How well do first-principles methods describe CuCrS2 (R3m)?

Néel temperature
- calculated, r2SCAN meta-GGA: 56 K
- measured: 39 K

Volume
- calculated, PET-OMat-S (machine-learned potential): 16.45 Å³/atom
- calculated, MACE-MPA-0 (machine-learned potential): 16.66 Å³/atom
- calculated, r2SCAN meta-GGA: 16.33 Å³/atom
- calculated, DFT-LDA: 15.25 Å³/atom
- calculated, PBE0: 16.52 Å³/atom
- calculated, r²SCAN+rVV10: 16.14 Å³/atom
- calculated, SevenNet-l3i5 (machine-learned potential): 16.45 Å³/atom
- calculated, DFT (PBE): 16.48 Å³/atom
- calculated, PW91: 16.68 Å³/atom
- calculated, DFT (PBEsol): 15.68 Å³/atom
- measured: 16.35 Å³/atom (300 K, diffraction)

Curie-Weiss temperature
- calculated, r2SCAN meta-GGA: 85 K
- measured: -118.5 K (for Cr, from the magnetic susceptibility, on a powder)

Debye temperature
- calculated, r2SCAN meta-GGA: 422 K
- measured: 261 K (polycrystal, from elastic constants, from pulse-echo speeds of sound at room temperature)

Lattice thermal conductivity at 300 K
- calculated, r2SCAN meta-GGA: 2.7 W/(m K)
- measured: 1.1 W/(m K) (thermal conductivity, polycrystal, 295 K, less the electrons' part, light flash diffusivity with Dulong-Petit heat capacity)

Lattice constant c
- calculated, DFT (PBE): 18.38 Å
- calculated, r2SCAN meta-GGA: 18.34 Å
- calculated, DFT (PBEsol): 18.12 Å
- measured: 18.68 Å (layered rhombohedral R3m, powder XRD)

Lattice constant a
- calculated, r2SCAN meta-GGA: 3.512 Å
- calculated, DFT (PBEsol): 3.462 Å
- calculated, DFT (PBE): 3.525 Å
- measured: 3.48 Å (synchrotron powder diffraction)
- measured: 3.483 Å (rhombohedral)
- measured: 3.492 Å
- measured: 3.485 Å (300 K, synchrotron powder diffraction)